* Ti₃Hf₂B₂C₃ [No. 8], (010) plane strained biaxially by -1%: PET-OMat-S (machine-learned potential) average volume per atom 12 Å^3/atom
* NiPt₃Ge₂Si₂ [No. 6], (100) plane strained biaxially by +2%: DFT-PBE average volume per atom 16 Å^3/atom
* Co₂B [No. 140]: PET-OMat-S (machine-learned potential) average volume per atom 9 Å^3/atom; vs measured: volume 8.85 Å³/atom (diffraction)
* L12 MnPt₃, lattice fixed to that of Pt₃Zn: CHGNet 0.3.0 (machine-learned potential) longitudinal acoustic velocity (polycrystalline average) 3.216 km/s, transverse acoustic velocity vT in polycrystalline form 1.133 km/s, Debye temperature from elastic constants 154.6 K
* eta-Hf3N2 [R-3m]: DFT (LDA) electronic density of states near the Fermi level (within about 0.2 eV) 0.338 states/eV per atom
* MoTaS₄, 2D form: optB86b-vdW electronic density of states near the Fermi level (within about 0.2 eV) 0.446 states/eV per atom
* TiHfLaKO₆ [No. 216]: DFT (r2SCAN) average volume per atom 13 Å^3/atom
* Mn₂P₂S₃Se₃ [No. 146], (0001) plane strained biaxially by +1%, remaining dimensions unchanged: rev-vdW-DF2 computed bandgap energy 0.8 eV
* HfSSe, 2D form, lattice fixed to that of PtSSe: RPBE (remark: doubtful) ionization energy 5.6 eV
* MnZn₃ [No. 221]: DFT (r2SCAN) (remark: not the ground state; doubtful) average volume per atom 14 Å^3/atom; vs measured: volume 14.38 Å³/atom (diffraction)
* Li₂NF [No. 187], at 10 gigapascals: r²SCAN+D3(BJ) computed bandgap energy 0.0 eV
* Ni₂CdO₄ [No. 227]: MACE-MPA-0 (machine-learned potential) lowest optical phonon frequency at Γ (imaginary shown as negative) -144.2 cm^-1
* Cu₂AgCl₃ [No. 119]: DFT-PBEsol (remark: doubtful: the gap is so narrow that the bands may be inverted) reciprocal of the direction-averaged inverse hole effective mass 0.531 m_0
* SiC [No. 156]: DFT (r2SCAN) CBM effective mass 0.35 m_0; vs measured: SiC (phase not stated): electron mass 0.6 m_e (mean value)
* GaInAsSb [No. 25], (010) plane strained biaxially by +0.75%: DFT-PBEsol strain energy Es 0.976 meV atom⁻¹, average in-plane stress (tensile positive) 0.781 GPa
* Ga₂Sc₃N₅ [No. 12], (001) plane strained biaxially by -2.25%: DFT (r2SCAN) computed bandgap energy 1.5 eV
* Zn₅Ge [No. 155], (0001) plane strained biaxially by +2.25%, remaining dimensions unchanged: DFT-PBE average nearest-neighbor distance ⟨dNN⟩ 2.675 Å, minimum distance from Ge to its nearest neighbors 2.721 Å, maximum distance from Ge to its first-shell neighbors 2.721 Å
* InBNP [No. 156]: PET-OMat-S (machine-learned potential) bulk modulus B 122 GPa
* ZrWO5 [C2], C2 order: DFT-PBE ΔE vs. Amm2 order -63.56 meV atom⁻¹
* WMoS2Te2 [P3m1]: GW (G0W0 from PBE) computed Eg (direct) 1.675 eV
* MgGeN₂ [No. 160]: GW (G0W0 from PBEsol) computed bandgap energy 1.3 eV; vs measured: MgGeN2 (Pna21): band gap 4.28 eV (film, optical transmittance)
* AlGaZnSe₄ [No. 82]: DFT (r2SCAN) formation energy per atom -0.9 eV/atom
* Al₂NiRh [No. 123]: DFT-PBE average volume per atom 13 Å^3/atom
* Cr₄MoBa₅O₁₅ [No. 38]: PBE+U average volume per atom 13 Å^3/atom
* ZrAl₂BaO₆ [No. 155], at 3 gigapascals: DFT-PBE reciprocal of the direction-averaged inverse hole effective mass 1.047 m_0
* antifluorite Li₂S, (001) plane strained biaxially by +2%, remaining dimensions unchanged: GW (G0W0 from PBE) computed Eg (direct) 5.821 eV
* rhombohedral TiBaO₃, (0001) plane strained biaxially by +1.5%: PET-MAD-S 1.6+D3(BJ) (machine-learned potential) strain energy Es 5.401 meV atom⁻¹, average in-plane stress (tensile positive) 4.322 GPa
* HfBa₂Si₂O₈ [No. 100]: DFT-PBE average volume per atom 16 Å^3/atom
* RuIr2Co [C2/m]: TPSS net spin moment 0.4 μB/atom
* CoFeAs₂O₈ [No. 5]: PBE+U unit cell dimension a 8.955 Å, unit cell dimension b 5.864 Å, cell length c 6.306 Å, lattice parameter β (conventional cell) 134.6 °
* MoS2, sheet, -1.2% biaxial strain in its plane: HSE06@PBE computed bandgap energy 2.3 eV
* GaAl2Sb3 [I-4m2]: DFT-PBE reciprocal of the direction-averaged inverse hole effective mass 0.129 m_0